DFT-PBEsol predicts that a (100) slab of Ti5C2N3 (C2/m, monoclinic) (8.7 Å thick film) has an electronic density of states near the Fermi level (within about 0.2 eV) of 0.493 states/eV per atom.
DFT-PBEsol predicts that a (001) slab of alpha-Ti3O5 (14.9 Å thick film) has an electronic density of states near the Fermi level (within about 0.2 eV) of 0.498 states/eV per atom and a maximum site-projected spin moment of 0.000 Bohr magnetons.
DFT-PBEsol gives a Pt atom occupying a Fe lattice site in Co4Al3Fe (Im-3m, cubic) (substituted fraction x = 1/4) an electronic density of states near the Fermi level (within about 0.4 eV) of 0.585 states/eV per atom, an electron spin polarization in an energy window around EF of 11.49 %, a total spin moment ms of the cell of 17.37 Bohr magnetons and a maximum site-projected spin moment of 2.698 Bohr magnetons.
DFT-PBEsol predicts that a Cd atom occupying a Co lattice site in CoCO3 (R-3c, rhombohedral) (substituted fraction x = 1/8) (remark: not the ground state) has a total spin moment ms of the cell of 21 Bohr magnetons and a maximum site-projected spin moment of 2.544 Bohr magnetons.
DFT-r2SCAN gives a (100) slab of HfO2 (P42/nmc, tetragonal) (8.8 Å thick film) a γ_surf of 1.7 J/m².
DFT-r2SCAN predicts that CdBi2O6 (Pmn21, orthorhombic) has a V/N of 14 A^3/atom. In the lab, CdBi2O6 (P321) shows a volume of 13.93 Å³/atom (diffraction).
PBE+D3(BJ) gives a P atom occupying a S lattice site (site 2 of 3) in NbWS3Se (Pmm2, orthorhombic) (P doping level: 16.7%) an electronic density of states near the Fermi level (within about 0.4 eV) of 0.496 states/eV per atom.
rVV10 gives a sheet of In2SeS (R3m, rhombohedral) (1 monolayer) (remark: doubtful) an E_vac − E_VBM of 6.4 eV.
DFT-PBE predicts that Ga10P8SbAs (Pm, monoclinic) has an As–neighbour distance averaged over the 4 closest atoms of 2.451 Å and a Sb–neighbour distance averaged over the 4 closest atoms of 2.574 Å.
DFT-PBEsol predicts that GaAlAs2 (Cm) has a cell length a of 17.45 Å, a unit-cell parameter b of 4.016 Å, a c-axis lattice parameter of 8.031 Å, a density of 4.487 g cm⁻³, a mean nearest-neighbour distance of 2.455 Å and a lattice parameter β (conventional cell) of 103.3 degrees.
DFT-PBE gives the (100) surface of η2-AlCu (C2/m) (13.9 Å film) a mean nearest-neighbour distance of 2.474 Å, a distance between the top and bottom atomic planes of the slab of 12.37 Å and a separation of the closest pair of atoms of 2.423 Å.
DFT-PBEsol predicts that a (10-10) film of ZnSe (about 10 Å thick, with Te for the outermost Se) has an electron affinity (EA) of 3.8 eV.
PET-OMat-S (machine-learned potential) predicts that Pt2GeSi (P21/m, monoclinic) has a V/N of 16 A^3/atom.
DFT-PBE gives the (010) surface of ScCoSi (Pnma) (4.0 Å film) an electronic density of states near the Fermi level (within about 0.2 eV) of 0.897 states/eV per atom.
DFT-r2SCAN gives a (100) slab of tetragonal Fe2As (P4/nmm, tetragonal) (3.7 Å thick film) an electronic density of states near the Fermi level (within about 0.2 eV) of 0.750 states/eV per atom, an electron spin polarization in an energy window around EF of -10.50 % and a maximum site-projected spin moment of 2.905 Bohr magnetons.
DFT-r2SCAN gives a (010) slab of CdSb (Pbca, orthorhombic) (4.1 Å thick film) an electron affinity (EA) of 3.5 eV.